Calculated properties

Q: What does r²SCAN give for Ca2NbN3 in C2/c, #15?
A: The m_h* (harmonic average over directions) is 0.587 m_0.

Q: What does GGA-PBEsol give for the (11-20) facet of Co2NiCu in R3m, #160 (d_slab = 6.2 Å)?
A: The magnetization M is 1.00 μ_B/atom.

Task: estimate the HSE result for the (110) surface of TaMnCo2 in Fm-3m (4.2 Å film) (remark: doubtful: the result may owe much to the strain of another method's geometry).
Answer: work function 4.59 eV

Q: What does r²SCAN give for Sc3Cu2Al7 in C2/m, #12?
A: The unit-cell edge length a is 9.198 Å, the lattice parameter b is 5.310 Å and the c lattice constant is 8.784 Å.

Q: What does r²SCAN give for a neutral Rh vacancy (V_Rh) in Mg6RhAg in I4/mmm, #139 (72-atom supercell)?
A: The mean density of states in a window of roughly ±0.4 eV centred on E_F is 0.334 states/eV per atom.

Task: estimate the mBEEF result for As substituting for Si (6-fold site) in Nb10Si7 in P-31m (1 in 14).
Answer: mean density of states in a window of roughly ±0.4 eV centred on E_F 0.480 states/eV per atom

Task: estimate the mBEEF result for the (010) facet of MnB4 in Pnnm, #58 (d_slab = 16.0 Å) (remark: doubtful).
Answer: magnetization M 0.18 μ_B/atom

Q: What does r²SCAN give for a neutral In vacancy (V_In) (site 1 of 3) in In3Ga2AlAs6 in Pm, #6 (24-atom supercell, referenced to the pure elements) (remark: doubtful)?
A: The formation energy is 3.49 eV.

Task: estimate the HISS result for Pd4Ni4Pt in I4/mmm, #139.
Answer: average volume per atom 13.9 Å^3/atom

As measured, SrTiO3 (I4/mcm) has a band gap of 3.25 eV (perovskite, single crystal, 8 K, time-gated photoluminescence).
Q: What does DD-r²SCANH give for tetragonal SrTiO3 in I4/mcm, #140?
A: The computed largest eigenvalue gap in the neighborhood of the Fermi level is 3.876 eV and the computed electronic gap between occupied and empty levels is 3.876 eV.

Q: What does r²SCAN give for a neutral C interstitial (C_i) in Mn6N in C2/m, #12 (28-site supercell, μ_Mn at the Mn-rich limit)?
A: The formation energy is 0.11 eV.

Q: What does HSE give for Ba5Au2O8 in I4/mmm, #139?
A: The computed largest eigenvalue gap in the neighborhood of the Fermi level is 2.849 eV and the computed electronic gap between occupied and empty levels is 2.849 eV.

Task: estimate the WC result for a neutral Ca vacancy (V_Ca) in CaPdO3 in Cmcm, #63 (30-atom supercell, referenced to the pure elements) (remark: doubtful: it includes the strain energy of another functional's geometry).
Answer: formation energy 8.20 eV

Q: What does HSE give for the (110) facet of Cu2SnS2Se in Cmc21, #36 (d_slab = 5.8 Å)?
A: The valence band maximum below the vacuum level is 5.72 eV.

Q: What does r²SCAN give for a neutral Ca vacancy (V_Ca) (3-fold site) in Ca5SbP2 in I4/mcm, #140 (32-atom supercell)?
A: The average outward movement of the atoms coordinating the defect site is 0.091 Å and the largest host-atom relaxation distance is 0.316 Å.

Task: estimate the GGA-PBEsol result for the (0001) facet of Mg3YZn3 in P63/m, #176 (d_slab = 9.1 Å) (remark: doubtful).
Answer: mean density of states in a window of roughly ±0.2 eV centred on E_F 0.719 states/eV per atom